## Al3InO6 (Cm)
GGA-PBEsol results
unit cell dimension a: 11.05 Å
b-axis lattice constant: 2.971 Å
unit-cell parameter c: 6.338 Å

## Mo2NbW (Cmm2)
GGA-PBE results
unit cell dimension a: 3.192 Å
b-axis lattice constant: 4.529 Å
unit-cell parameter c: 9.063 Å

## TaNbW2S8 (Pmm2), Bi substituting for S (next to 1 Ta and 2 W), 6.25% Bi
PBE+D3(BJ) results
unit cell dimension a: 3.215 Å
b-axis lattice constant: 12.33 Å
unit-cell parameter c: 5.556 Å
mean distance between the dopant and its 3 nearest neighbours: 2.990 Å
relative change in mean atomic volume: 1.619 %

## Li2O6SbTa (R3), Hf_Ta, 1 of 4 replaced
r²SCAN results
unit cell dimension a: 5.138 Å
unit-cell parameter c: 13.78 Å
mean distance between the dopant and its 6 nearest neighbours: 2.059 Å
relative change in mean atomic volume: 1.127 %

## C4GeSi3Sn2 (Cm), N_C (site 3 of 4), 1 of 12 replaced
r²SCAN results
unit cell dimension a: 5.941 Å
b-axis lattice constant: 3.428 Å
unit-cell parameter c: 14.39 Å
mean distance between the dopant and its 4 nearest neighbours: 2.130 Å
relative change in mean atomic volume: 0.173 %

## Ca2O4Pb (Pbam)
GGA-PBE results
unit cell dimension a: 5.893 Å
b-axis lattice constant: 9.928 Å
unit-cell parameter c: 3.424 Å
theoretical density: 5.825 g/cm^3
average nearest-neighbor distance: 2.251 Å
average distance between Pb and its 6 nearest neighbours: 2.238 Å
expt.: a = 5.836, b = 9.745, c = 3.381 Å (on the paper's own axes)

## Al2AsInP2 (P3m1)
GGA-PBEsol results
unit cell dimension a: 4.005 Å
unit-cell parameter c: 9.856 Å

## BaFeCoAs2 (I-4m2), Mo substituting for Fe, 1 in 5
GGA-PBE results
unit cell dimension a: 3.964 Å
unit-cell parameter c: 12.88 Å
mean distance between the dopant and its 4 nearest neighbours: 2.450 Å
relative change in mean atomic volume: 2.052 %

## Sn3Ge5 (Pmc21), As substituting for Ge (site 4 of 5), 10% As
GGA-PBEsol results
unit cell dimension a: 4.322 Å
b-axis lattice constant: 7.346 Å
unit-cell parameter c: 13.82 Å
mean distance between the dopant and its 4 nearest neighbours: 2.581 Å
relative change in mean atomic volume: 1.100 %

## Au3TaS2Te2 (Cmm2), Bi substituting for S, under -0.8% of biaxial strain in the (010) plane (on the ordered crystal's own axes), 12.5% Bi
DFT-LDA results
unit cell dimension a: 8.106 Å
b-axis lattice constant: 8.772 Å
unit-cell parameter c: 5.881 Å
mean distance between the dopant and its 4 nearest neighbours: 2.770 Å
relative change in mean atomic volume: 0.260 %

## rock-salt HfN (Fm-3m)
GGA-PBE results
unit cell dimension a: 4.549 Å
expt.: a = 4.525 Å (rock-salt)

## 4H-SiC (P63mc), B substituting for Si (site 1 of 2), 25% B
GGA-PBEsol results
unit cell dimension a: 3.010 Å
unit-cell parameter c: 9.946 Å
mean distance between the dopant and its 4 nearest neighbours: 1.908 Å
relative change in mean atomic volume: -5.169 %